r²SCAN, of the electrons alone, at long wavelengths run on Al2Li3Na3F12 garnet finished: n = 1.357, linear birefringence = 0.000; vs lab value: refractive index = 1.34 (powder, at 589 nm, grain immersion)